formula; space group; case; theory; remark; result; observed
KPdTlP₂; Cmcm; -; r2SCAN+rVV10; -; cell volume per atom 25 Å^3/atom; -
ScAlMoO6; Pbcn; -; Boltzmann equation in r2SCAN+U; -; "isotropically averaged lattice contribution to the thermal conductivity at room temperature (DFT+U, r2SCAN functional) 4.34 W/m·K; coherence fraction κC/κL at room temperature (r2SCAN+U, BTE) 19 %; r2SCAN+U BTE phonon thermal conductivity κph in the direction of poorest heat conduction at room temperature 3.26 W/m·K; ratio of κph along the most conductive direction to that along the least conductive (300 K, Boltzmann equation, r²SCAN+U) 1.61; mean phonon Γ/ω (r2SCAN+U, 300 K) 2.5 %"; -
Li₂MgPb₃; P4/mmm; -; r2SCAN; -; "solar absorptivity of a planar surface 11 %; quasi-static Q_LSPR (−ε1/ε2) at 633 nm 5.97; reflectivity at 633 nm 93 %; daylight transmittance at a film thickness of 10 nm 46 %; reflectance difference between polarizations at 633 nm 3 points; Ep,mid/Ep,max of the three principal plasma energies 1"; -
KAlSiS₄; I-4; -; r2SCAN; -; "shear modulus 16.5 GPa; modulus of elasticity 41.5 GPa"; -
Ba2AuInO5; P4/mmm; -; HSE06; -; calculated Eg 1.9 eV; -
VMoSi₄; P4/mmm; -; r2SCAN; -; formation enthalpy -0.4 eV atom⁻¹; -
CaSnN₂; R-3m; -; HSE06; -; "calculated min. direct gap 2.96 eV; D_calc 5.99 g cm⁻³; energy relative to competing phases -19 meV per atom"; band gap 2.3 eV (UV-vis diffuse reflectance)
InSn₂Br₅; I4/mcm; -; r2SCAN+rVV10; -; calculated Kane energy parameter of the lowest vertical band-to-band transition 0.00 eV; -
Cu2Bi2Te; P-3m1; -; r2SCAN, intrinsic part, bands filled at 300 K; -; "r2SCAN SHC 131 ħ/e S/cm; r²SCAN intrinsic SHC for a spin current polarized along its flow direction 163 ħ/e S/cm"; -
Sc₃Zr₂S₄; P-3m1; -; linear response in r2SCAN; -; e-ph coupling parameter λ from the r²SCAN meta-GGA 0.67; -
Co₃Cu₂Be₂Al₂; I4/mmm; -; PBEsol; -; "bulk modulus 184 GPa; shear modulus 113 GPa; modulus of elasticity 281 GPa"; -
K₂PbO₃ (potassium metaplumbate); Cmc2₁; -; r2SCAN+rVV10; -; calculated Eg 1.8 eV; -
SrAuAs; P6₃/mmc; -; r2SCAN; -; "D_calc 8.03 g cm⁻³; energy relative to competing phases -118 meV per atom; cohesive energy (E_coh) 3.76 eV atom⁻¹; DOS at the Fermi level 0.03 per eV per atom"; -
Na₂SrPb; P6₃/mmc; -; r2SCAN+rVV10; -; formation enthalpy -0.3 eV atom⁻¹; -
KAgTe; P6₃/mmc; -; r2SCAN, of the electrons alone, at long wavelengths; -; "optical birefringence 0.797; refractive index (RI) 2.585"; -
YbIn₂Te₃; I4/mmm; -; r2SCAN; the magnetic order is undecided; magnetic moment 0.0 μB/atom; -
Th2Pd2Se; I4/mmm; wavelength: 633, thickness: 10; r2SCAN+rVV10, from the optical spectrum; -; free-carrier plasma energy 3.74 eV; -
ZrOF₂·2H₂O; Pnnm; -; r2SCAN+rVV10; -; cell volume per atom 10 Å^3/atom; -
ScNiSi₃; Cmmm; -; r2SCAN+rVV10, for the best-conducting or the mean polarisation; -; lowest plasmon resonance energy (max-conductivity or avg. polarization) 18.34 eV; -
In₂ZrSi₃O₉; P6₃/m; -; a calculation of effective masses (r2SCAN on HSE06's structure, without spin-orbit coupling); -; magnitude of the exchange splitting of the valence band edge 0.00 eV; -
PbSnI₄; P2/m; -; HSE06; -; "calculated min. direct gap 2.55 eV; calculated energy gap including spin-orbit interaction 1.98 eV"; -
CaLa2GeCl4; R-3m; -; derived from G0W0 from r2SCAN; -; quasi-particle gap from single-shot GW 0.70 eV; -
K₂NaInP₂; Ibam; -; r2SCAN+rVV10 with independent particles and r2SCAN+rVV10's gap; -; "ε∞ (IPA) 6.79; polarization anisotropy of the absorption onset 0.25 eV"; -
GeSi₅P₄; Imm2; -; r2SCAN; -; mean effective mass m* of the heavier charge carrier 0.33 m0; -